Simulation summary

| compound | symmetry | case | functional | remark | result | expt. |
|---|---|---|---|---|---|---|
| Ta3VRh4 | I4/mmm | - | DFT-r2SCAN | - | density of electronic states g(E) within roughly 0.4 eV on either side of the Fermi level 0.855 states/eV per atom; maximum zone-centre phonon frequency ω_max of the modelled cell 233.0 cm⁻¹; energy relative to the composition-weighted average of VRh and TaRh in their P4/mmm forms 10.19 meV atom⁻¹ | - |
| TiMo2Ru3 | P4/mmm | - | PET-OMAD-S (machine-learned potential) | without LO-TO splitting | top zone-centre optical mode 294 cm⁻¹ | - |
| TeSe2 | C2/m | (100) plane strained biaxially by -3% | HSE06+D3(BJ) | - | calculated lowest direct bandgap 1.514 eV; E_strain 14.04 meV atom⁻¹; mean in-plane normal stress in the tension-positive convention -2.652 GPa | - |
| chalcopyrite zinc germanium arsenide | - | (001) plane strained biaxially by +3.6% | DFT (LDA) | without LO-TO splitting | top zone-centre optical mode 265 cm⁻¹ | unstrained ZnGeAs2 (I-42d): highest zone-centre phonon = 276 cm⁻¹ (room-temperature micro-Raman) |
| In2Ga2AsSb3 | Pm | - | DFT-PBEsol | - | θD^el 223.3 K | - |
| Ca2MgRh2 | Immm | - | DFT-r2SCAN | without LO-TO splitting | top zone-centre optical mode 301 cm⁻¹ | - |
| Cs2KPdCl5F | Cm | - | DFT-HSE06 | - | heat of formation -1.6 eV atom⁻¹ | - |
| ordered Ti0.75Zr0.25 | P-6m2 | - | PET-OMat-S (machine-learned potential) | - | atomic volume 19 Å3/atom | - |